Simulation summary

According to r²SCAN, CaAuZn2Ge in I4mm has a lowest ω_opt(Γ) (< 0 if imaginary) of 66.61 cm-1.

At the GGA-PBEsol level, ScIn2Te2S2 in Cm shows a V/N of 26 Å3/atom.

According to GGA-PBEsol, Ca5Ga in P4/mmm has a bulk resistivity × MFP, basal plane of 25.11 10⁻¹⁶ Ω m², a ρλ product along [001] of 23.01 10⁻¹⁶ Ω m², a ν (Hill average) of 0.231, an isotropic aggregate V_P of 4.413 km s⁻¹, a polycrystalline transverse sound velocity of 2.609 km s⁻¹ and a Debye temperature Θ_D from the average sound velocity of 264.1 K.

According to optB88-vdW, Ca3AuN in Pm-3m has a density of electronic states g(E) within roughly 0.2 eV on either side of the Fermi level of 0.512 states/eV per atom.

According to LDA, RbYTe2 in R-3m (on the lattice of RbScTe2) has a theoretical E_gap of 0.9 eV.

Experimentally, unstrained NiSn (P63/mmc) has a volume of 18.18 Å³/atom (diffraction). According to LDA, NiSn in P6_3/mmc (-1.5% uniaxial strain along [0001]) has a V/N of 16 Å3/atom.

At the PET-OMat-S (machine-learned potential) level, ordered Rb2Se0.5Te0.5 in R-3m shows an enthalpy of formation of -1.0 eV per atom.

According to PET-OMat-S (machine-learned potential), Ir2NiPt2 in R-3m has a V/N of 14 Å3/atom.